Calculated properties

## CdZn2SeTe2 in P3m1, no. 156
PET-OMAD-S (machine-learned potential) results
lowest optical-branch frequency at the BZ center (negative for an imaginary mode): 32.30 cm-1

## La2Sc4Sb2S in Cm, no. 8, lattice fixed to that of La2Sc4As2S
HSE06 results
computed bandgap: 0.0 eV

## C16H10HgN4O2 in P-1, no. 2, at 3 GPa
r²SCAN+D3(BJ) results
electron effective mass m*: 0.68 mₑ

## V3FeAl2C2 in P3m1, no. 156
r²SCAN results
cell length a: 2.890 Å
length of lattice vector c: 12.80 Å
ρ: 5.139 g/cc
⟨dNN⟩: 2.160 Å
shortest C–neighbor distance in the first coordination shell: 1.967 Å
maximum distance from C to its first-shell neighbors: 2.013 Å

## In4AlP3Bi2 in I-4m2, no. 119
MACE-MPA-0 (machine-learned potential) results
VRH shear modulus G: 20.54 GPa
Hill Young's modulus EH: 54.82 GPa
elastic tensor component C11: 82.66 GPa
elastic tensor component C12: 33.86 GPa
elastic tensor component C13: 46.88 GPa
elastic tensor component C33: 77.54 GPa

## AgTlS2 in R-3m, no. 166
HSE06 results
computed bandgap: 0.0 eV
lab value: AgTlS2 (phase not stated): band gap = 1.1 eV

## ScHfAu4 in C2/m, no. 12
BLYP results
computed bandgap: 0.0 eV

## ordered GaP0.4As0.2Sb0.4 in Imm2, no. 44
PET-OMAD-S (machine-learned potential) results
lowest optical-branch frequency at the BZ center (negative for an imaginary mode): 48.90 cm-1

## ordered TaZr0.5Ti0.5Si2 in Pm, no. 6, lattice fixed to that of Hf2ZrTiSi4
r²SCAN results
electronic density of states near the Fermi level (within about 0.2 eV): 0.489 states/eV per atom

## YMnFeSi2 in F222, at 12 GPa
PET-OMat-S (machine-learned potential) results
cell volume per atom: 14 Å3/atom

## Pb3SeO6 in R-3
r²SCAN results
remark: doubtful: two programs disagree under PBEsol
cell volume per atom: 15 Å3/atom

## CoGeO3 in R32
r²SCAN results
cell volume per atom: 10 Å3/atom
lab value: CoGeO3 (C2/c): volume = 11.11 Å³/atom (diffraction)

## MgHgCdS3 in P3m1, on the lattice of MgHgZnS3
GGA-PBEsol results
remark: doubtful
⟨ε∞⟩: 6.689
isotropically averaged refractive index n(λ → ∞): 2.586

## Ga2Al2P3Sb in Cm
WC results
computed lowest direct bandgap: 0.747 eV

## Fe3Sn in Pm-3n
HSE06 results
magnetic moment: 2.1 Bohr magnetons per atom
lab value: Fe3Sn (P63/mmc): net moment = 1.7 μB/atom (at 2 K, by SQUID magnetometry, on a single crystal)

## KCdCO3F in P-6m2, at 3 GPa
GLLB-SC results
remark: doubtful
orientationally averaged effective hole mass (harmonic average): 6.561 mₑ

## GeRhF6 in R-3, no. 148
SevenNet-l3i5 (machine-learned potential) results
cell volume per atom: 13 Å3/atom

## TiNiAgAl in F-43m
EAM (force field) results
lowest optical-branch frequency at the BZ center (negative for an imaginary mode): 150.5 cm-1

## Ni2BiSbAs2 in P21, no. 4, lattice fixed to that of Pt2BiSbAs2
r²SCAN results
⟨dNN⟩: 2.571 Å
⟨dNN⟩ (Ni site, 6-fold coordination): 2.626 Å

## L10 MnNi
GGA-PBEsol results
remark: doubtful: it relaxed to a cell whose proportions differ from the given one's by over 8%
cell volume per atom: 11 Å3/atom
lab value: volume = 11.89 Å³/atom (diffraction)

## Rb2NiCl5 in I4mm, no. 107
r²SCAN results
bulk modulus: 14 GPa

## Mg3HgZn2S6 in Cm
PET-OMAD-S (machine-learned potential) results
bulk modulus: 62 GPa

## C12H4Cl4S4 in P21/c, no. 14
LDA results
remark: doubtful
orientationally averaged effective hole mass (harmonic average): 5.771 mₑ

## Y2Se3 in P-3m1, no. 164
GGA-PBEsol results
strong-absorption edge at α = 10 × 10⁴ cm⁻¹: 2.142 eV
optical reflectivity at a wavelength of 589 nm: 33.95 %
optical constant n at 589 nm: 3.737
Im(ñ) at 589 nm: 0.437
optical constant n at 193 nm: 1.572
Im(ñ) at 193 nm: 2.209